1. Sb2 Se1 Te2 [R3m, #160], two-dimensional (2D) nanosheet, 1L nanosheet: PBE+D3(BJ) energy of cleavage 0.5 J/m2
2. 4H-SnS2 [P63mc], sheet, 4 layers: HSE06 calculated band gap Eg 2.2 eV [measured: bulk SnS2 (4-layer polytype, P63mc): band gap 2.22 eV (optical absorption)]
3. Li2TaNbO6 [R3]: r2SCAN calculated band gap Eg 4.1 eV
4. SrAg4AsSb [R3m], Te substituting for As, 1 in 4: PBEsol energy of substitution -0.1 eV
5. S6 Sn1 Ti1 V1 [Cm, #8]: MACE-MPA-0 (machine-learned potential) (remark: doubtful: it includes the strain energy of another functional's geometry) enthalpy of formation -0.8 eV atom⁻¹
6. GaSn [P63/mmc], (10-10) surface, 3.8 Å film: PBE electron work function 4.1 eV
7. Cd1 O4 Si1 Zn1 [I212121, #24]: LDA electron band mass 0.32 mₑ
8. S3 Sb4 Se3, two-dimensional (2D) nanosheet: HSEsol (remark: doubtful: it includes the strain energy of another functional's geometry) enthalpy of mixing from the two-dimensional end members Sb2S3 and Sb2Se3 of the same structure type 7.521 meV/atom